DFT results

Pt (platinum) by PET-OMAD-S (machine-learned potential) => bulk elastic modulus 264 GPa; vs measured: bulk modulus = 274.1 GPa (single crystal, 300 K, inelastic X-ray scattering)
CdC6 [P6/mmm], at 4.5 GPa by PBE => (V − V0)/V0 -28.15 %
TaAl [P-6m2] by PET-OMAD-S (machine-learned potential) => average volume per atom 16.7 Å^3/atom
cubic barium metatitanate, +0.5% uniaxial strain parallel to [110] by PET-MAD-S 1.6 (machine-learned potential) (remark: without LO-TO splitting) => ω_max(Γ) 459 1/cm; vs measured: unstrained BaTiO3 (P4mm): highest zone-centre phonon = 515 cm⁻¹ (single crystal, Raman)
ZrTiSi2 [Pmn21], -2% biaxial strain in the (010) plane by PBE => average volume per atom 16.0 Å^3/atom
TaSn3Se8 [P2/m] by r2SCAN+D3(BJ) => average volume per atom 25.8 Å^3/atom
PbSiCSn [Pmm2] by PET-OMat-S (machine-learned potential) => ΔHf 0.40 eV per atom
Ta2SeS [P-6m2] by PBE => ΔHf -0.52 eV per atom